With DFT-PBEsol, we obtain for In substituting for Pt in a sheet of PtSe2 (14.3% In) a thickness t measured between outermost atomic centres of 2.791 Å, an average distance from the dopant site to its 6 nearest neighbors of 2.725 Å and a relative change in area per atom of 0.593 %.
Experiment gives BaC2N2S2 (C2/c) a volume of 21.29 Å³/atom (diffraction). Calculations on BaC₂N₂S₂ (C2/c) with PET-OMat-S (machine-learned potential) yield a volume of 22.9 Å³ per atom.